Calculated properties

* BeFeNi2 (space group P4/mmm), +0.75% biaxial strain in the (001) plane: PET-OMat-S (machine-learned potential) strain energy per atom 0.818 meV/atom, mean in-plane stress (negative in compression) 1.713 GPa
* trigonal TaWS$_3$Se (space group No. 156): DFT (PBE) DOS near E$_F$ (about ±0.2 eV) 0.406 states/eV per atom
* hexagonal copper scandium oxide (CuScO$_2$) (space group No. 187), under an applied pressure of 7.5 GPa: PET-OMat-S+D3(BJ) (machine-learned potential) cell volume per atom 12 A^3/atom [experiment: CuScO2 (P63/mmc) at ambient pressure: volume 12.79 Å³/atom (300 K, diffraction)]
* IrCoNi2Si4 (space group Pm), +3% biaxial strain in the (001) plane: DFT (r2SCAN) DOS near E$_F$ (about ±0.2 eV) 0.343 states/eV per atom
* tetragonal Ga$_2$AlAs$_3$ (gallium aluminum arsenide) (space group No. 119), ε_[110] = +2%, uniaxial: TPSS strain energy per atom 2.154 meV/atom, longitudinal stress in uniaxial tension (+) or compression (−) 1.565 GPa
* rhombohedral Al$_2$PAs (space group No. 160): DFT (PBE) theoretical E$_g$ 1.4 eV
* SiGe3O8 (space group Immm), -1.5% biaxial strain in the (001) plane: DFT (PBEsol) d$_{max}$ from O to its first coordination shell 1.929 Å, strain perpendicular to the (001) plane 0.484 %
* HfTiO4 (space group P-4m2): DFT (PBE) theoretical lowest direct bandgap 2.467 eV
* trigonal indium(III) oxide (In$_2$O$_3$) (space group No. 164): DFT (PBE) mass per unit volume 7.095 g/cc, mean nearest-neighbor separation 2.181 Å, cell length a 3.444 Å, c 6.325 Å, average nearest-neighbor distance at the 7-coordinate In site 2.347 Å [experiment: In2O3 (bcc, Ia-3): density 7.18 g/cm³]
* Sc2Ge2Te5 (space group P-3m1), -2% biaxial strain in the (0001) plane: rVV10 lowest optical phonon frequency at Γ (imaginary shown as negative) 30.25 1/cm
* tetragonal silver thiogallate: DFT (r2SCAN) lowest optical phonon frequency at Γ (imaginary shown as negative) 34.44 1/cm
* cadmium telluride (CdTe): GW (G₀W₀@PBE) theoretical lowest direct bandgap 1.204 eV [experiment: band gap 1.44 eV]
* tetragonal HZO (HfZrO$_4$) (space group No. 115): DFT (PBEsol) cell volume per atom 11 A^3/atom
* monoclinic Hf$_2$Zr$_3$Se$_{10}$ (hafnium zirconium selenide) (space group No. 12): DFT (PBE) distance from hafnium to the closest atom in its first coordination shell 2.660 Å, d$_{max}$ from Hf to its first coordination shell 2.939 Å
* tetragonal B$_2$AlSb$_3$ (space group No. 119): DFT (PBEsol) elastic stiffness constant C$_{33}$ 146.5 GPa, elastic stiffness constant C$_{44}$ 57.18 GPa, Voigt-Reuss-Hill Poisson ratio ν$_{VRH}$ 0.240, empirically estimated Vickers hardness 7.747 GPa, v$_L$ (polycrystal) 5.296 km/s, aggregate shear-wave velocity V$_S$ 3.095 km/s
* cubic intermetallic Lu$_4$NiGa$_{12}$ (space group No. 229): DFT (PBE) largest local spin magnetic moment μ$_{spin}$ 0.000 μ_B
* rhombohedral Al$_2$NP (space group No. 160): rVV10 (remark: without LO-TO splitting) top zone-centre optical mode 623 1/cm
* CuPt-ordered GaAlAs2 (space group R3m), +3% uniaxial strain along [0001]: CHGNet 0.3.0 (machine-learned potential) lowest optical phonon frequency at Γ (imaginary shown as negative) 36.38 1/cm
* LiLa4CuO8 (space group Cmmm), +2.4% uniaxial strain along [100]: DFT (LDA) cell length a 5.301 Å, unit-cell parameter b 12.92 Å, c 5.129 Å, mass per unit volume 7.128 g/cc, mean nearest-neighbor separation 2.102 Å, distance from copper to the closest atom in its first coordination shell 1.802 Å [experiment: LiLa4CuO8 (Cmmm): a = 5.251, b = 13.154, c = 5.252 Å (diffraction, on the paper's own axes)]
* tetragonal SnSiO$_4$ (space group No. 113): MACE-MPA-0 (machine-learned potential) G$_H$ 127.5 GPa, polycrystalline Young's modulus (Hill) 318.0 GPa, elastic stiffness constant C$_{11}$ 278.2 GPa, elastic stiffness constant C$_{12}$ 144.6 GPa, elastic stiffness constant C$_{13}$ 148.4 GPa, elastic stiffness constant C$_{33}$ 517.3 GPa
* tetragonal intermetallic Fe$_5$Co$_3$Pt$_2$ (space group No. 123), -3% biaxial strain parallel to (001): PW91 net magnetization 1.9 μ_B/atom
* cubic Cs$_4$SeS$_4$ (space group No. 215), biaxially strained by +4.5% in the (111) plane, cell otherwise fixed: PET-MAD-S 1.6 (machine-learned potential) strain energy per atom 13.61 meV/atom, mean in-plane stress (negative in compression) 1.121 GPa
* monoclinic CoNiGeSi (space group No. 11), -4.5% biaxial strain parallel to (001): DFT (PBEsol) cell length a 4.957 Å, unit-cell parameter b 3.092 Å, c 6.160 Å, mass per unit volume 7.679 g/cc, mean nearest-neighbor separation 2.255 Å, distance from germanium to the closest atom in its first coordination shell 2.313 Å
* cubic intermetallic WAg (space group No. 221): PET-OMat-S (machine-learned potential) E$_{form}$ 1.2 eV/atom
* anatase HfO2 (space group I41/amd): DFT (PBE) aggregate shear-wave velocity V$_S$ 2.468 km/s, Θ$_D$ (elastic) 342.8 K [experiment: HfO2 (P21/c): Debye temperature 484 K (polycrystal, from elastic constants, from sonic-resonance elastic moduli)]
* Tl2ZnBr4 (space group P21): DFT (PBE) (remark: without LO-TO splitting) top zone-centre optical mode 221 1/cm
* cubic Zn$_4$SeS$_3$ (space group No. 215): DFT (LDA) G$_H$ 35.71 GPa, polycrystalline Young's modulus (Hill) 93.65 GPa, elastic stiffness constant C$_{11}$ 111.8 GPa, elastic stiffness constant C$_{12}$ 67.99 GPa, elastic stiffness constant C$_{44}$ 49.53 GPa
* rhombohedral Zn$_2$Co$_3$NiO$_8$ (zinc cobalt nickel oxide) (space group No. 166): PBE+U cell volume per atom 10 A^3/atom
* CoNiSi2As2 (space group R3m): DFT (PBEsol) DOS near E$_F$ (about ±0.2 eV) 0.456 states/eV per atom
* Cu2ZnSiSe4 (space group I-42m): MACE-MPA-0 (machine-learned potential) cell volume per atom 22 A^3/atom
* hexagonal MoSeTe (space group No. 187), biaxially strained by +3.6% in the (0001) plane, cell otherwise fixed: GW (G₀W₀@LDA) (remark: doubtful: the step to a band edge, which was taken from another method's bands, may not hold here) theoretical E$_g$ 0.5 eV
* hexagonal NbWSe$_4$ (niobium tungsten selenide) (space group No. 187), ε_[1$\bar{1}$00] = -3%, uniaxial: rVV10 DOS near E$_F$ (about ±0.2 eV) 0.489 states/eV per atom, strain energy per atom 8.861 meV/atom, longitudinal stress in uniaxial tension (+) or compression (−) -4.253 GPa